* Al1 Hf1 N1 Sc2 (space group P4/mmm, #123): MACE-MPA-0 (machine-learned potential) average volume per atom 16.9 Å3/atom
* K2 Li1 Na1 S2 (space group P-4m2, #115): GGA-PBEsol average volume per atom 23.3 Å3/atom
* HfPb2 (space group Cmcm): MACE-MPA-0 (machine-learned potential) average volume per atom 25.3 Å3/atom
* MoN (space group P63/mmc): r2SCAN-L average volume per atom 10.1 Å3/atom; vs experiment: MoN (P63mc): volume = 10.01 Å³/atom (diffraction)
* CdHgS2 (space group Cm): r²SCAN average volume per atom 25.7 Å3/atom
* In5P2As2Sb (space group Imm2): GFN1-xTB (tight binding) average volume per atom 28.6 Å3/atom
* Mg1 N2 Si1 (space group Cm, #8): LDA average volume per atom 10.5 Å3/atom
* MoSnS2Se2 (space group Pm): rev-vdW-DF2 average volume per atom 23.1 Å3/atom
* Al1 In1 N3 Sc1 (space group P3m1, #156), at a pressure of 2 GPa: MS-B86bl average volume per atom 10.9 Å3/atom
* Ba1 Ga2 In2 (space group I4/mmm, #139), at a pressure of 6 GPa: HSEsol+SOC average volume per atom 22.7 Å3/atom
* C1 Ga1 V2 (space group R-3m, #166): GGA-PBEsol average volume per atom 11.7 Å3/atom
* Co1 Sn2 (space group I4/mcm, #140): r²SCAN average volume per atom 18.0 Å3/atom; vs experiment: volume = 18.42 Å³/atom (diffraction)